Computed values

| Crystal | Space group | System | Method | Result | experiment |
|---|---|---|---|---|---|
| orthorhombic MnFeSn | #62 | - | r²SCAN | cell volume per atom 16 Å³ per atom | - |
| monoclinic Cr₂Ge | #12 | - | r²SCAN | density ρ 6.64 g/cm³; energy above the convex hull of competing phases 31 meV per atom; cohesive energy 3.60 eV atom⁻¹; N(EF) 0.46 per eV per atom | - |
| Ca2Fe4Si3As | Amm2 | - | r²SCAN | E_f -0.4 eV atom⁻¹ | - |
| monoclinic CsBa₃V₇RuAs₈ | #5 | double counting: fixed, bands: pbesol, kelvin: 600 | PBEsol+DMFT at 600 K with a fixed double counting, paramagnetic | DMFT bandgap Eg in the PM phase 0.0 eV; DMFT mass enhancement 1.79; coefficient of the T-linear electronic heat capacity per formula unit in DMFT 65.5 mJ/(mol K²); largest long-lived local moment of the paramagnet along a single axis from dynamical mean-field theory 0.86 μ_B; maximum root-mean-square z component of the instantaneous local moment in DMFT 2.05 μ_B | - |
| triclinic Ag₂Ge₂RuS₅ | #1 | - | r²SCAN+rVV10 | E_f -0.3 eV atom⁻¹ | - |
| monoclinic Fe₃Co₄ | #12 | (4 0 1̄) slab | r²SCAN | specific surface energy 2.6 J/m^2 | - |
| hexagonal TiNb₃S₆ | #182 | double counting: fixed, bands: pbesol, kelvin: 600 | PBEsol+DMFT at 600 K with a fixed double counting, paramagnetic | DMFT bandgap Eg in the PM phase 0.0 eV; largest long-lived local moment of the paramagnet along a single axis from dynamical mean-field theory 1.00 μ_B; maximum root-mean-square z component of the instantaneous local moment in DMFT 1.66 μ_B | - |
| monoclinic Pb₃Mg₂O₈ | #12 | - | HSEsol | cell volume per atom 13 Å³ per atom | - |
| Al2RuO5 | P21/c | - | r²SCAN | magnetization M 0.0 μB/atom | - |
| orthorhombic NiCu₆Sn | #59 | spin-paired calculation | r²SCAN | E_f 0.0 eV atom⁻¹ | - |
| triclinic AlTi₃S₆ | #2 | - | r²SCAN | magnetization M 0.0 μB/atom | - |
| magnesium scandium sulfide thiospinel | - | - | r²SCAN | density ρ 2.66 g/cm³; energy above the convex hull of competing phases -14 meV per atom; cohesive energy 5.15 eV atom⁻¹ | - |
| orthorhombic Ti₃SiO₆ | #57 | - | r²SCAN+U | maximum local moment m_max 1.08 μ_B; net magnetization 0.00 T | - |
| FePO4 | C2221 | - | r²SCAN+U | incompressibility 9 GPa | FePO4 (P3121): bulk modulus = 24.2 GPa (high-pressure neutron powder diffraction) |
| orthorhombic Ca₇B₂ | #26 | - | r²SCAN | density ρ 1.67 g/cm³; energy above the convex hull of competing phases 35 meV per atom; cohesive energy 3.09 eV atom⁻¹; N(EF) 0.45 per eV per atom | - |
| trigonal lithium hexafluorotitanate | #163 | - | r²SCAN | density ρ 1.66 g/cm³; energy above the convex hull of competing phases 92 meV per atom; cohesive energy 4.87 eV atom⁻¹ | - |
| monoclinic SrLaFeRuO₆ | #4 | - | r²SCAN | incompressibility 177 GPa | - |
| orthorhombic BeTe₂O₃F₄ | #31 | - | HSE06+D3 | calculated direct band gap 5.69 eV; density ρ 4.63 g/cm³; energy above the convex hull of competing phases 24 meV per atom | - |
| cubic LiV₂Mn₆Ru₁₆Al₆Si | #225 | - | r²SCAN | incompressibility 229 GPa | - |
| FeZrF6 | P-1 | - | r²SCAN+U | incompressibility 9 GPa | - |
| InVO4 | Pban | - | r²SCAN | density ρ 5.86 g/cm³; energy above the convex hull of competing phases 110 meV per atom; cohesive energy 5.24 eV atom⁻¹ | InVO4 (phase not stated): density = 4.61 g/cm³ (crystalline phase) |
| monoclinic Zn₃Ge₃N₄ | #7 | - | r²SCAN | E_f -0.2 eV atom⁻¹ | - |
| cubic Co₇Ni | #225 | - | r²SCAN+DMFT at 600 K with a fixed double counting | proportion of states on the magnetic ions at the poorer edge of the DMFT band gap, defined as 0 if the gap is absent or set by a broad band 0.00 %; mean persistent Co moment (DMFT) 0.60 μ_B | - |
| ThFe | Cmcm | - | r²SCAN | E_f 0.1 eV atom⁻¹ | - |